Calculated properties

formula; symmetry; system; method; remark; result; expt.
monoclinic (P21/c) Hf0.5Zr0.5O2 with Ga on 6.25% of the cation sites and compensating vacancies on 1.56% of the O sites; -; clamped to the polar phase's (001) plane at +3% biaxial strain, in its own lowest orientation, one quasi-random Hf15Zr15Ga2O63 cell; r2SCAN+rVV10; -; "cell volume divided by the number of cation sites 35.09 Å^3; mean biaxial stress (tension positive) 4.0 GPa"; -
the gas-phase reaction NiMe2(cod) → NiMe2 + cod; -; cod: 1,5-cyclooctadiene; a collision-limit estimate on ωB97M-V//PBE0-D3(BJ); "not checked against measurements; unsure, as CCSD(T) disagrees; a ground state's spin is unsure"; "common logarithm of an upper bound on the high-pressure-limit rate constant in s⁻¹ at 200 °C 5.8; common logarithm of an upper bound on the high-pressure-limit rate constant in s⁻¹ at 300 °C 8.4; common logarithm of an upper bound on the high-pressure-limit rate constant in s⁻¹ at 400 °C 10.2"; -
amorphous In-Ga-Zn oxide (In:Ga:Zn = 10:1:1); -; O atom (bonded to 4 In at 2.11 to 2.21 Å), defect-free, quenched sample 4; HSE06 on r2SCAN geometries; "such values missed their lab check; a learned potential made the glass"; ¹⁷O quadrupole coupling constant (C_Q) 1.91 MHz; -
gaseous SnH3Et⁺; -; doublet, in loosely held pieces, cation of: ethyltrihydridotin; ωB97X-D3(BJ); -; "minimum internuclear distance r_min(Sn–H) 1.725 Å; minimum internuclear distance r_min(Sn–C) 2.178 Å"; -
beta-Si₃N₄; P6₃/m; As_N, charge state 0, at the N site coordinated by 3 Si at 1.73–1.74 Å; r²SCAN; such values missed their lab check; "mean N 1s BE shift vs. defect-free bulk in the initial-state approximation (2 atoms 2.8 Å from the defect centre, lower-valued of 2 groups at this distance) -0.25 eV; nitrogen 1s initial-state chemical shift in binding energy, referenced to the perfect lattice and averaged over the 2 atoms in the higher-valued of 2 distinct sets lying 2.8 Å from the centre of the defect -0.08 eV; initial-state N 1s core-level shift (CLS) in binding energy vs. pristine bulk, mean over 2 atoms 3.1 Å from the defect centre 0.06 eV; initial-state N 1s core-level shift (CLS) in binding energy vs. pristine bulk, mean over 3 atoms 3.4 Å from the defect centre 0.11 eV; N 1s XPS binding energy shift from the pristine host (initial-state approximation, one atom 4.0 Å away from the defect center) 0.17 eV; N 1s XPS binding energy shift from the pristine host (initial-state approximation, one atom 4.8 Å away from the defect center) 0.34 eV"; -
rock salt AlN with Ge on 12.5% of the cation sites and compensating vacancies on 4.17% of the cation sites; -; stress-free, one quasi-random Al40Ge6N48 cell; GGA-PBEsol; the same calculation in r2SCAN+rVV10 missed its lab check; energy above the wurtzite phase 246.5 meV per formula unit; -
loss of Cl⁻ from RuCl₂(OH) on gas-phase electron attachment to leave neutral RuCl(OH); -; -; ωB97M-V//ωB97X-D3(BJ); "not checked against measurements; a ground state's spin is unsure"; thermochemical onset at 0 K -1.00 eV; -
4H-SiC; P63mc; Mo on Si's site, on the quasi-cubic site of Si, net spin 2 μB at charge 0 and 3 μB at charge -1; HISS; "the spin is unsure; such values missed their lab check"; emission FWHM at 0 K for hole capture in charge state -1 0.41 eV; -
InGaZnO₄; P2/m; N_O-Vac_O complex, Ga and Zn ordered in rows, charge 0, spin 1/2, on the O site with 2 Ga and 2 Zn at a mean 1.99 Å and the O site with 2 Ga and 2 Zn at a mean 2.03 Å, about C1 symmetry, nucleus: O with 2 Ga at 1.88 to 2.07 Å and 2 Zn at 2.02 to 2.04 Å, 2.07 Å from the atom with the most spin; r2SCAN on HSE06 geometries; "this charge is never the stable one; in a test radical the isotropic part was over 25% off the all-electron value"; "isotropic part of the ¹⁷O hyperfine tensor -60.2 MHz; b(¹⁷O) in A∥ = a + 2b -9.00 MHz"; -
dissociation of Ru(CO)₂(PF₃)⁺ into Ru(CO)(PF₃) and CO⁺ in the gas phase; -; -; ωB97M-V//ωB97X-D3(BJ); "not checked against measurements; a ground state's spin is unsure"; 0 K dissociation energy 8.66 eV; -
CH₂CO(a) → CH₂(a) + CO(a) on the ruthenium (0001) surface; -; -; harmonic transition-state theory on r2SCAN+rVV10//rev-vdW-DF2; "the same calculation in rev-vdW-DF2 missed its lab check on barriers; no saddle, as the path falls straight to the products"; "log10(k_f/s⁻¹) at 200 °C 9.8; log10(k_f/s⁻¹) at 300 °C 10.5; log10(k_f/s⁻¹) at 400 °C 11.0; log10 of the reverse rate constant in s⁻¹ at 300 °C, per site at unit coverages 2.2; log10 of the probability of reaction per surface impingement from the gas at 300 °C 0.0"; -
monoclinic CuF₂; P2₁/c; -; r2SCAN+rVV10//rev-vdW-DF2; "not checked against measurements; open d shells are described poorly without a U"; enthalpy of formation at 298 K from solid Cu and F₂ gas at 1 bar (harmonic approximation) -1.861 eV atom⁻¹; -
an isolated pair of neutral Cu and Se atoms; -; lowest electronic state found, spin-unrestricted; scalar-relativistic r2SCAN; -; "net number of unpaired electrons at 1.2 Å 1; net number of unpaired electrons at 1.3 Å 1; net number of unpaired electrons at 1.4 Å 1; net number of unpaired electrons at 1.5 Å 1; net number of unpaired electrons at 1.6 Å 1; net number of unpaired electrons at 1.8 Å 1"; -
amorphous phase of In-Ga-Zn-O with 1:1:2 cation stoichiometry; -; "O atom (of a hydroxyl; neighbours Zn at 2.00 Å (which has 4 O), Zn at 2.04 Å (4 O), In at 2.39 Å (6 O); H at 0.967 Å; 0.97 Å from the defect) at an O vacancy holding two H (charge +2; as one H on metal and a hydroxyl; the missing O was bonded to 2 In and 2 Zn; nearest metals In at 2.0 Å, Zn at 2.5 Å, In at 2.8 Å, Zn at 3.1 Å and Zn at 3.5 Å)"; LAK ΔSCF on r2SCAN geometries; "a learned potential made the glass; without the cell's charged background, about 0.2 eV higher per unit of positive charge"; O 1s XPS binding energy shift vs. the mean over O atoms in the defect-free film 2.14 eV; -
a free-standing (11-20) film of 8 cation layers cut from α (corundum, R-3c) Al2O3; -; indexed on a 4.8 × 4.8 × 13.0 Å cell, bare; one-shot HSE06 on r2SCAN+rVV10 orbitals and geometries; "not checked against measurements; the k-mesh can miss a band edge"; electron affinity E_vac − E_C (bulk E_C, avg. of both faces) 1.49 eV; -
MgO; Fm-3m; P on O's site, net spin 2 μB at charge +1 and 1 μB at charge 0; HISS; -; "mass-weighted displacement ΔQ between charge states +1 and 0 1.53 amu^½ Å; ΔR_max between charge states +1 and 0 0.13 Å"; -
gaseous Co(iPr-amd); -; name: (N,N'-diisopropylacetamidinato)cobalt; B2GP-PLYP-D3(BJ)//ωB97X-D3(BJ); "not checked against measurements; spin-contaminated; an electronic state is unsure"; "vertical ionization potential 5.67 eV; adiabatic ionization potential 5.45 eV; VEA 0.42 eV"; -
Zr₄Al₃; P6/mmm; Zr_Al; RPBE + defect scattering theory; not checked against measurements; Δρ_0,avg/c in the dilute limit 54.9 μΩ cm per at.%; -
TiF2 adsorbed on Si/Ti-terminated Ti5Si3(0001); -; -; rev-vdW-DF2; "this method missed its lab check; the program warned about an electronic state"; energy of formation from Ti(s), HF(g) and H₂(g) -4.60 eV; -
an extra W atom in amorphous Ru50Zr50; -; relaxed from the largest voids, mean over sites; RPBE on r2SCAN geometries; "not checked against measurements; a learned potential made the glass"; E_sol (ref. bulk W) 1.21 eV; -
F-43m phase of InAs with Zn-for-In substitution at 6.25% of the In positions (doping level 1.1×10²¹ cm⁻³); -; periodic dopant array, charge state q = 0, cell fixed to the undoped r2SCAN+rVV10 lattice, no SOC; r²SCAN; the same calculation in HSE06 missed its lab check; "calculated energy gap change of the dopant-free host with an equal number of holes in a homogeneous neutralizing background 0.021 eV; increase in the optical gap ΔE_g,opt (undoped host, equal hole density in jellium) 0.573 eV; optical mass m_opt with the acceptors replaced by host atoms and jellium at the same hole count 0.504 m_0; unscreened plasma frequency ħω_p (undoped host, same hole density, compensating jellium) 1.74 eV"; -
gas-phase dissociation Ni(CO)3(py) → Ni(CO)2(py) + CO; -; py: pyridine; r2SCAN-D4//ωB97X-D3(BJ); not checked against measurements; 0 K bond dissociation energy 1.35 eV; -
Zr₅CuSn₃; P6₃/mcm; -; r²SCAN; -; "unit cell dimension a 8.650 Å; length of lattice vector c 5.874 Å"; a = 8.6, c = 5.868 Å (X-ray diffraction)
single Au atom on freestanding monolayer 1H-MoSe₂ with an O_Se substitutional defect in the upper face; -; -; rev-vdW-DF2 on r2SCAN+rVV10 geometries; not checked against measurements; "permeation barrier through the sheet from the upper side, relative to the adsorption site where the atom lands 3.64 eV; permeation barrier through the sheet from the lower side, relative to the adsorption site where the atom lands 3.66 eV"; -